Calculated properties

La8Ge3AsTe4 [R-3m], neutral Ge vacancy, 32-atom cell / DFT-LDA / D(E) averaged from about 0.4 eV below to about 0.4 eV above E$_{F}$ 0.403 states/eV per atom
calcite-type TiBO3 [R-3c], Mn substituting for Ti, 1 in 8 / PBEsol+SOC / D(E) averaged from about 0.4 eV below to about 0.4 eV above E$_{F}$ 0.442 states/eV per atom / net spin magnetization integrated over the cell 11 μB / largest on-site spin moment 4.420 μB / maximum absolute m$_{orb}$ over all atomic sites 0.050 μB
RuTa, slab cut parallel to the (010) plane, ca. 10 Å thick, outermost ruthenium exchanged for cobalt / optB86b-vdW+SOC / work function φ 5.09 eV
TiNbO4 [Pmma], neutral O vacancy (next to 3 Ti), 24-atom cell / TASK / D(E) averaged from about 0.4 eV below to about 0.4 eV above E$_{F}$ 0.269 states/eV per atom / DOS spin polarization near E$_{F}$ 94.02 % / net spin magnetization integrated over the cell 4 μB / largest on-site spin moment 0.671 μB
AuMoTi$_{2}$ [P4/mmm], (110)-oriented surface, 9.1 Å thick layer / r2SCAN meta-GGA / surface energy 2.02 J m⁻²
Sc4Pd2Al [R-3m], (0001) surface, 22.0 Å film / DFT (PBEsol) / D(E) averaged from about 0.2 eV below to about 0.2 eV above E$_{F}$ 0.739 states/eV per atom
AlC$_{3}$Cr$_{2}$Ti$_{2}$ MAX phase / HISS / D(E) averaged from about 0.4 eV below to about 0.4 eV above E$_{F}$ 0.158 states/eV per atom / DOS spin polarization near E$_{F}$ 1.46 % / largest on-site spin moment 2.564 μB
φ-AgIn2 [I4/mcm], Cd substituting for Ag, 1 in 8 / r2SCAN meta-GGA / mean dopant–neighbour distance over the 10 closest atoms 3.004 Å / ΔV/V (per-atom volumes) 1.454 %
AgCd$_{2}$GaS$_{2}$Se$_{2}$ [Cm] / GW (G0W0@r2SCAN) / calculated maximum bandgap in the neighbourhood of the Fermi energy 0.786 eV / calculated gap between the highest occupied and lowest unoccupied levels 0.786 eV
N$_{4}$Sc$_{3}$Zr$_{2}$ [R$\bar{3}$m], (10$\bar{1}$1)-oriented surface, 5.5 Å thick layer / r2SCAN+SOC / D(E) averaged from about 0.2 eV below to about 0.2 eV above E$_{F}$ 0.599 states/eV per atom
Pd$_{8}$Ti [I4/mmm] / SG4 / D(E) averaged from about 0.4 eV below to about 0.4 eV above E$_{F}$ 0.937 states/eV per atom
CeNiAs [P-6m2], Sb substituting for As, 1 in 8 / DFT (PBEsol) / D(E) averaged from about 0.4 eV below to about 0.4 eV above E$_{F}$ 2.777 states/eV per atom / DOS spin polarization near E$_{F}$ 41.98 % / net spin magnetization integrated over the cell 4.893 μB / largest on-site spin moment 0.506 μB
BiInMn$_{2}$O$_{6}$ [R3], Co$_\text{Mn}$ (site 1 of 2), 1-in-8 replacement / TM (remark: doubtful: it includes the strain energy of another functional's geometry) / substitution energy 1.63 eV
ThFe2Ge2 [I4/mmm], Si substituting for Ge, 1 in 10 / r2SCAN meta-GGA / D(E) averaged from about 0.4 eV below to about 0.4 eV above E$_{F}$ 0.677 states/eV per atom
CrN$_{3}$Ti$_{2}$ [P$\bar{3}$m1], Va$_\text{N}^{0}$ (site 2 of 3), 48 atoms/cell / optPBE-vdW / D(E) averaged from about 0.4 eV below to about 0.4 eV above E$_{F}$ 0.435 states/eV per atom / DOS spin polarization near E$_{F}$ -5.59 % / net spin magnetization integrated over the cell 16.29 μB / largest on-site spin moment 2.326 μB
ordered Mg$_{0.75}$Hg$_{0.25}$Te [P$\bar{4}$3m], In$_\text{Hg}$, 1-in-4 replacement / Hartree-Fock / largest on-site spin moment 0.300 μB
Al$_{6}$As$_{7}$Ga [I$\bar{4}$m2], Al$_\text{As}^{0}$ (site 1 of 4), 28 atoms/cell / r2SCAN meta-GGA / average outward relaxation of the first-neighbor shell around the defect 0.087 Å / greatest distance moved by any host atom 0.126 Å
AgAl$_{4}$Ni$_{3}$ [R3m], (11$\bar{2}$0)-oriented surface, 5.4 Å thick layer / DFT (PBEsol) / net magnetization 0.20 μ_B/atom
InSSb [Pm] / r2SCAN+D3(BJ) / hole conductivity effective mass (directional harmonic mean) 1.098 m_0
S$_{4}$VW [Pmma], ultrathin sheet, 2-layer slab / PBEsol+DMFT / largest long-lived d-shell local moment in the paramagnetic state 0.320 μB / highest instantaneous on-site magnetic moment of the d electrons 1.802 μB / mass enhancement factor 1.234
Bi$_{2}$Cu$_{2}$LaO$_{4}$S$_{2}$ [C2/m], Cl$_\text{S}$, 1-in-8 replacement / r2SCAN+D3(BJ) / D(E) averaged from about 0.4 eV below to about 0.4 eV above E$_{F}$ 0.275 states/eV per atom
GeP2 [Pa-3] / r2SCAN meta-GGA / D(E) averaged from about 0.4 eV below to about 0.4 eV above E$_{F}$ 0.235 states/eV per atom
ordered MoVS$_{2.5}$Te$_{1.5}$ [P3m1], Va$_\text{Te}^{0}$ (site 1 of 3), vs. pure elements, 36 atoms/cell / rVV10 / defect formation enthalpy ΔH$_{f}$ 1.43 eV
AlCsTe$_{2}$ [C2/c], (100)-oriented surface, 11.1 Å thick layer / BLYP (remark: doubtful: it includes the strain energy of another functional's geometry) / surface energy 0.15 J m⁻²
Rh2CoNi5Ag4 [P1] / HSE12s / net magnetization 0.73 μ_B/atom
Co$_{2}$FeGa [Fm$\bar{3}$m], Na$_\text{Fe}$, 1-in-8 replacement / BEEF-vdW / net spin magnetization integrated over the cell 33.45 μB / largest on-site spin moment 2.731 μB
La$_{3}$NiPd$_{2}$Sn$_{3}$ [P$\bar{6}$2m], (10$\bar{1}$0)-oriented surface, 6.6 Å thick layer / SevenNet-0 (machine-learned potential) / surface energy 0.85 J m⁻²
AlGa$_{3}$In$_{2}$Sb$_{6}$ [Pm], Va$_\text{Ga}^{0}$ (site 2 of 3), vs. pure elements, 24 atoms/cell / HSE06 hybrid DFT (remark: doubtful: it includes the strain energy of another functional's geometry) / defect formation enthalpy ΔH$_{f}$ 3.04 eV
monoclinic ZrO2 [P21/c], Au substituting for Zr, 1 in 8 / r2SCAN-L (remark: doubtful) / calculated maximum bandgap in the neighbourhood of the Fermi energy 1.747 eV; vs experiment: undoped ZrO2 (P21/c): band gap = 5.5 eV
HfTiNi2 [P21/m], (010) surface, 5.9 Å film / MS1 / calculated E$_{g}$ 0.00 eV
TaIr, (101) film, about 11 Å thick ({210} on the underlying cubic axes), with Co for the outermost Ir / DFT (PBEsol) / work function φ 4.64 eV
AgAuPdSn [P3m1], (11$\bar{2}$0)-oriented surface, 7.7 Å thick layer / r2SCAN meta-GGA / surface energy 0.68 J m⁻²